Calculated properties

We ran r²SCAN on Rh2Ta in Cmmm (-1.6% biaxial strain in the (001) plane) and found that its first-shell Ta bond distance (max.) is 2.962 angstrom and its ε_zz (z normal to the (001) plane) is 1.592 %.
We ran LDA on cubic aluminium nitride in F-43m and found that its low-frequency dielectric constant is 8. In the lab, AlN (F-43m) shows a static permittivity of 8.07 (film, from the ellipsometric dielectric function).
When Zr8ZnCdGa2 in P422 is calculated with LDA, the mean density of states in a window of roughly ±0.4 eV centred on E_F is 1.034 states/eV per atom.
We ran PET-MAD-S 1.6 (machine-learned potential) on MoTi2C2Si in P-6m2 (remark: without LO-TO splitting) and found that its highest-frequency Γ mode without LO–TO splitting is 642 cm-1.
When AuAg3S2 in R32 is calculated with vdW-DF3-opt2, the directional harmonic mean hole mass ⟨1/m_h*⟩⁻¹ is 0.849 m_0.
When ordered Hg0.25Cd0.75O in Pmmm (+1.5% uniaxial strain along [010]) is calculated with r²SCAN (remark: without LO-TO splitting), the highest-frequency Γ mode without LO–TO splitting is 414 cm-1.
When Na2GeMoN4 in I-4 (-0.8% uniaxial strain along [001]) is calculated with r²SCAN, the unit cell dimension a is 5.249 angstrom, the c-axis lattice parameter is 8.191 angstrom, the density ρ is 3.983 g/cm³, the mean nearest-neighbour (NN) spacing is 2.000 angstrom, the shortest Ge nearest-neighbour distance is 1.842 angstrom and the first-shell Ge bond distance (max.) is 1.842 angstrom.
When K6F4BrCl in C2/m is calculated with r²SCAN+D3(BJ), the heat of formation is -2.7 eV per atom.
We ran HSE06 on Al3GaP2As2 in Pmm2 (at 1.5 GPa) and found that its volume per atom is 21 Å³ per atom.
We ran PET-OMat-S (machine-learned potential) on ordered HgS0.6Te0.4 in Imm2 (remark: without LO-TO splitting) and found that its highest-frequency Γ mode without LO–TO splitting is 246 cm-1.
When Zn2BeSeTe2 in Imm2 is calculated with PBEsol, the average high-frequency dielectric constant is 8.100 and the long-wavelength refractive index n_∞ averaged over polarisation directions is 2.846.
When Ac2Cs2SeS3 in Pm (+1.6% uniaxial strain along [100], other dimensions held) is calculated with PBEsol, the lowest zone-center optical phonon frequency (negative if imaginary) is 40.11 cm-1, the average high-frequency dielectric constant is 4.721 and the long-wavelength refractive index n_∞ averaged over polarisation directions is 2.173.
When Mg2CdZn2O5 in R-3m (-0.75% uniaxial strain along [1-100]) is calculated with r²SCAN (remark: doubtful: the result may have an error that comes from the set-up or the analysis), the lattice thermal conductivity (κ_xx + κ_yy + κ_zz)/3 at room temperature is 6.958 W/m·K, the lattice thermal conductivity perpendicular to the c axis at room temperature is 7.862 W/m·K, the c-axis lattice thermal conductivity at room temperature is 5.150 W/m·K and the orientation-averaged phonon thermal conductivity at room temperature for isotopically pure material is 7.089 W/m·K.
We ran HISS on NbBaSbO6 in Cm and found that its S-wave velocity of the polycrystalline material is 2.909 km/s and its θ_D from the mean sound velocity is 386.6 K.
We ran PBEsol on Ga2AsP in Cmmm and found that its volume per atom is 23 Å³ per atom.
When scheelite-type yttrium vanadate in I41/a (-2% biaxial strain in the (100) plane) is calculated with DD-RSH-CAM, the calculated direct band gap is 5.727 eV. Measurements on unstrained YVO4 (I41/amd) find a band gap of 3.7 eV (phosphor host, Eu activated).